First-principles data

Ca2Zr2N5 (P4/mmm)
functional: MACE-MPA-0 (machine-learned potential)
lowest optical phonon frequency at Γ (imaginary shown as negative): 98.96 cm⁻¹

CH3F2NOS (P-1), -2% biaxial strain in the (100) plane
functional: HSE06+D3
lattice parameter a: 5.222 angstrom
lattice parameter b: 6.116 angstrom
c lattice constant: 6.869 angstrom
ρ: 1.900 g/cm^3
mean NN distance: 1.302 angstrom
shortest N–neighbor distance in the first coordination shell: 1.447 angstrom
experimental value: CH3F2NOS (P-1): a = 5.22, b = 6.383, c = 7.041 Å (single crystal, 140 K, single-crystal X-ray diffraction, on the paper's own axes)

CrPd<sub>2</sub>Ag (#123)
functional: PET-OMat-S (machine-learned potential)
remark: without LO-TO splitting
ω<sub>max</sub>(Γ): 203 cm⁻¹

Ba<sub>2</sub>Bi<sub>2</sub>O<sub>5</sub> (#14)
functional: DFT-r2SCAN
shortest O–neighbor distance in the first coordination shell: 2.071 angstrom
longest center-to-vertex distance in the O coordination polyhedron: 2.265 angstrom

La<sub>5</sub>AgSe<sub>8</sub> (#82)
functional: DFT-r2SCAN
effective mass of electrons: 0.75 m₀

LaCN2Cl (P21/m), -1.2% biaxial strain in the (001) plane
functional: DFT-PBEsol
static dielectric constant: 13.2

Lu2CrAlO6 (P4/mmm)
functional: DFT-r2SCAN
remark: not the ground state
effective mass of electrons: 0.48 m₀

Ni2CuTi5 (Imm2), on the lattice of Ni2CuAl5
functional: r²SCAN+rVV10
N(E) within ~0.2 eV of E<sub>F</sub>: 1.214 states/eV per atom

AgSbO2 (Pma2)
functional: PBE0-1/3
strong-absorption onset (α = 10 μm⁻¹): 4.525 eV
reflectance at 589 nm: 15.72 %
real part of the complex refractive index at 589 nm: 2.314
extinction coefficient κ (λ = 589 nm): 0.000
real part of the complex refractive index at 193 nm: 2.502
extinction coefficient κ (λ = 193 nm): 1.347

alpha-titanium aluminum carbide 312
functional: DFT-PBEsol
N(E) within ~0.4 eV of E<sub>F</sub>: 0.323 states/eV per atom

CaLaFe4Ge4 (P4/mmm)
functional: DFT-PBEsol
calculated energy gap: 0.00 eV

PtAg<sub>3</sub> (#221), +2.4% [001]/[110] shear strain
functional: AM05
N(E) within ~0.2 eV of E<sub>F</sub>: 0.281 states/eV per atom
mean Fermi velocity ⟨v<sub>F</sub>⟩: 8.601 10⁵ m/s
strain energy E<sub>s</sub>: 1.733 meV/atom
stress in shear: 1.528 GPa

C<sub>6</sub>H<sub>2</sub>Cl<sub>4</sub> (#14)
functional: rVV10
effective mass of electrons: 2.03 m₀

SrZrFe<sub>4</sub>Ge<sub>4</sub> (#12), FM spin arrangement
functional: DFT-PBEsol
N(E) within ~0.2 eV of E<sub>F</sub>: 0.650 states/eV per atom
spin polarization near E<sub>F</sub>: -5.83 %
maximum local spin moment: 1.903 μ_B

orpiment (As2S3) (P21/c), -1% biaxial strain in the (010) plane
functional: r²SCAN+D3(BJ)
remark: doubtful: the result may have an error that comes from the set-up or the analysis
hole effective mass m<sub>h</sub>* harmonically averaged over directions: 1.083 m₀

La<sub>4</sub>Zn<sub>4</sub>SiGe<sub>3</sub> (#5)
functional: PET-MAD-S 1.6 (machine-learned potential)
shear modulus (VRH average): 32.81 GPa
Young's modulus (Voigt–Reuss–Hill average): 83.55 GPa
Poisson's ratio (Voigt–Reuss–Hill average): 0.273
polycrystalline longitudinal sound velocity: 4.056 km/s
transverse elastic wave velocity in the polycrystal: 2.265 km/s
Debye temperature derived from elastic moduli: 264.0 K

Sc2Al3BN6 (R3), +3% biaxial strain in the (0001) plane, other dimensions held
functional: SOGGA
strain energy E<sub>s</sub>: 24.76 meV/atom
average in-plane normal stress (+ tensile, − compressive): 12.11 GPa

Ga2SbPAs2 (P3m1)
functional: DFT-PBEsol
average volume per atom: 24.5 Å³ per atom

LaO<sub>2</sub> (#12)
functional: DFT-PBEsol
formation energy from the elements: -3.02 eV atom⁻¹

C10H10Br4 (P21/c), at 6 GPa
functional: r²SCAN+D3(BJ)
lowest optical phonon frequency at Γ (imaginary shown as negative): 44.16 cm⁻¹

LiAgCrO<sub>4</sub> (#82), uniaxially strained by +3.6% along [001], zero transverse strain
functional: revTPSS
strain energy E<sub>s</sub>: 2.866 meV/atom
uniaxial normal stress (compression negative): 1.958 GPa

NbPt<sub>6</sub>Sn (#123)
functional: DFT-r2SCAN
N(E) within ~0.2 eV of E<sub>F</sub>: 0.597 states/eV per atom
shear modulus (VRH average): 71.52 GPa
Young's modulus (Voigt–Reuss–Hill average): 194.7 GPa
elastic modulus C<sub>11</sub>: 336.0 GPa
elastic modulus C<sub>12</sub>: 190.3 GPa
elastic modulus C<sub>13</sub>: 184.4 GPa

LiCa<sub>2</sub>AgP<sub>2</sub> (#187)
functional: DFT-PBEsol
ρ: 3.624 g/cm^3
mean NN distance: 2.668 angstrom
lattice parameter a: 4.268 angstrom
c lattice constant: 7.461 angstrom
mean Ca-site bond distance (CN = 12): 3.091 angstrom

Ag<sub>2</sub>CuSn (#225)
functional: SevenNet-0 (machine-learned potential)
elastic modulus C<sub>11</sub>: 63.22 GPa
elastic modulus C<sub>12</sub>: 89.06 GPa
elastic modulus C<sub>44</sub>: 19.61 GPa

Sc<sub>2</sub>Se<sub>2</sub>Te (#71), under biaxial strain of +1% in the (001) plane, other dimensions fixed
functional: DFT-HSE06
effective mass of electrons: 0.56 m₀

C<sub>12</sub>H<sub>12</sub>N<sub>2</sub>Te<sub>2</sub> (#2), uniaxial strain ε = -1.5% along [001]
functional: rVV10
hole effective mass m<sub>h</sub>* harmonically averaged over directions: 1.065 m₀
strain energy E<sub>s</sub>: 0.098 meV/atom
uniaxial normal stress (compression negative): -0.224 GPa

NaBiTa2O6 (Fm-3m)
functional: MACE-MPA-0 (machine-learned potential)
lowest optical phonon frequency at Γ (imaginary shown as negative): -93.00 cm⁻¹

BaAgTeF (P4/nmm), on the lattice of EuAgTeF
functional: r²SCANh
calculated minimum direct band gap: 2.603 eV

HfRu<sub>3</sub>C (#221), -0.8% (110) biaxial strain
functional: OFR2
N(E) within ~0.2 eV of E<sub>F</sub>: 0.281 states/eV per atom
strain energy E<sub>s</sub>: 3.180 meV/atom
average in-plane normal stress (+ tensile, − compressive): -4.632 GPa

TiNi<sub>4</sub>Cu (#216), under 10 GPa
functional: CHGNet 0.3.0 (machine-learned potential)
average volume per atom: 11.4 Å³ per atom

TlSbF6 (R-3m), started as C2/m
functional: PET-MAD-S 1.6 (machine-learned potential)
bulk modulus B: 20 GPa

bromoform (CHBr<sub>3</sub>) (#173), under 3 GPa
functional: HSE06+D3
remark: without LO-TO splitting
ω<sub>max</sub>(Γ): 3177 cm⁻¹